Calculated properties

FeCu3Co4Mn4Ni4 [I4mm] | DFT-PBEsol (remark: doubtful: it includes the strain energy of another functional's geometry) | formation energy referenced to the P4mm phases of FeCoMnNi and CuCoMnNi: 3.005 meV per atom
MgVPO6 [Cm] | PET-MAD-S 1.6 (machine-learned potential) | V/N: 11.8 A^3/atom
Lu₄S₅O [C2, no. 5], (100) slab, 9.8 Å film | HSE06+D3(BJ) | calculated Eg: 3.55 eV
Tl2Ga2SeTe3 [Cmcm] | MACE-MPA-0 (machine-learned potential) | V/N: 31.8 A^3/atom
rutile GeO2 [P42/mnm], (100) surface, 4.5 Å film | HSE06@PBE | IP: 9.97 eV
Fe3Co [Cmmm], (010) surface, 8.1 Å film | DFT-PBEsol | vacuum work function: 4.91 eV
diamond-cubic germanium [Fd3̄m, no. 227], (111) slab, 13.1 Å film, hydrogen-capped | DFT-PBEsol | conduction band minimum below the vacuum level: 4.03 eV
α-elemental iron, (110) slab, 11.9 Å film | DFT-PBEsol | specific surface energy: 2.87 J m⁻²; vs lab value: Fe (bcc, Im-3m): mean surface energy 2.1 J/m²
IrO₂ (iridium(IV) oxide) [P4₂/mnm, no. 136], substitutional Ta on the Ir site (Ta_{Ir}), 1 in 8 | BLYP | DOS near EF (about ±0.4 eV): 0.406 states/eV per atom
LiAg₃Be₄P₄ [I4mm, no. 107] | DFT-PBE | ΔEf: -0.18 eV atom⁻¹
Hf3CoPd2Ge3 [Amm2], (010) surface, 17.7 Å film | DFT (LDA) (remark: doubtful: it includes the strain energy of another functional's geometry) | specific surface energy: 2.45 J m⁻²
HfZrS₂Se₂ [P3̄m1, no. 164], substitutional As on the Se site (As_{Se}), 1 in 8 | r2SCAN+D3(BJ) | substitution energy: 2.34 eV
SrCaCu₂Sb₂ [P3̄m1, no. 164], (112̄0) slab, 9.0 Å film | DFT-PBE | conduction band minimum below the vacuum level: 2.97 eV
InGaSc₃AlN₆ [Cm, no. 8] | PET-OMat-S (machine-learned potential) | elastic Debye temperature θD: 497.6 K
MnP-type nickel monosilicide [Pnma, no. 62], (110) slab, 8.4 Å film | r2SCAN+rVV10 | DOS near EF (about ±0.2 eV): 0.352 states/eV per atom
w-aluminium nitride, (101̄0) slab, 10.8 Å film | HSE06@PBE | IP: 6.57 eV; vs lab value: AlN (P63mc): ionisation energy 9.5 eV (air-exposed epitaxial film, unchanged after sputter and anneal, synchrotron ARUPS)
InGaAl2N4 [P3m1] | DFT-PBEsol | unit-cell edge length a: 3.223 Å | length of lattice vector c: 10.57 Å
roquesite (copper indium disulfide), (110) slab, 7.8 Å film | hybrid DFT (HSE06) | calculated lowest direct bandgap: 1.763 eV; vs lab value: bulk CuInS2 (chalcopyrite, I-42d): band gap 1.53 eV (single crystal, 300 K, spectroscopic ellipsometry)
CrCl₃ (chromic chloride) [P3₂12, no. 153], neutral Cr vacancy defect (Vac_{Cr}) (site 2 of 2), 24-atom cell | rev-vdW-DF2 | mean radial shift ⟨Δr⟩ of the defect's first neighbours (negative if inward): 0.078 Å | maximum host-atom displacement: 0.171 Å
tetragonal hafnium(II) hydride, (100) slab, 5.2 Å film | optB88-vdW | vacuum work function: 2.84 eV
wurtzite cadmium monoxide [P6₃mc, no. 186], (112̄0) slab, 3.6 Å film | CHGNet 0.3.0 (machine-learned potential) | specific surface energy: 0.46 J m⁻²; vs lab value: CdO (Fm-3m): mean surface energy 0.5 J/m² (rough surface enthalpy from heat of dissolution of powder, heat of solution calorimetry)
zinc-blende SiSn | DFT (LDA) | arithmetic mean of the Voigt and Reuss shear moduli: 39.86 GPa | E_VRH: 98.99 GPa | elastic tensor component C11: 101.8 GPa | elastic tensor component C12: 44.93 GPa | elastic tensor component C44: 49.96 GPa | Poisson's ratio (Voigt–Reuss–Hill average): 0.242
NaLaO₂ (sodium lanthanum oxide) [R3̄m, no. 166] | HSE06@PBE | calculated lowest direct bandgap: 5.917 eV
RuNiAl₂ [P4/mmm, no. 123] | PET-OMat-S (machine-learned potential) (remark: without LO-TO splitting) | highest Γ-point phonon frequency: 379 1/cm
TiSiGe [P2/c, no. 13], (001) slab, 8.4 Å film | DFT-PBEsol | DOS near EF (about ±0.2 eV): 0.577 states/eV per atom
beta-tin Si [I41/amd], neutral H interstitial, 32-atom cell | DFT-PBEsol (remark: doubtful: the k-mesh, or the interpolation on it, may be too coarse) | DOS near EF (about ±0.4 eV): 0.385 states/eV per atom
rutile zinc(II) fluoride [P4₂/mnm, no. 136], substitutional Cu on the Zn site (Cu_{Zn}), 1 in 8 | DFT (r2SCAN) (remark: doubtful) | calculated maximum gap around the Fermi energy: 1.740 eV | calculated HOMO-LUMO gap: 1.049 eV; vs lab value: undoped ZnF2 (P42/mnm): band gap 7.0 eV
rock-salt magnesium monoxide, (001) slab, 17.0 Å film | DFT-PBE | mean NN distance: 2.122 Å | slab thickness between the outermost nuclei: 14.95 Å | shortest interatomic distance: 2.107 Å
3R-moly disulfide, freestanding sheet, 1 layer | DFT (LDA) | conduction band minimum below the vacuum level: 4.36 eV; vs lab value: MoS2 (P63/mmc): electron affinity 4 eV
TiSi (titanium monosilicide) [Cmmm, no. 65], substitutional Ta on the Ti site (Ta_{Ti}), 1 in 16 | DFT-PBEsol | substitution energy: 0.66 eV
delta-gallium monoselenide [P6₃mc, no. 186], freestanding sheet, 1 layer | hybrid DFT (HSE06) | calculated Eg: 2.95 eV; vs lab value: GaSe (P63mc): band gap 2.3 eV (film, 3 layers, 77 K, scanning tunnelling spectroscopy)
SnSSe [P3m1, no. 156], freestanding sheet, 3 layers | HSE03 (remark: doubtful) | conduction band minimum below the vacuum level: 5.11 eV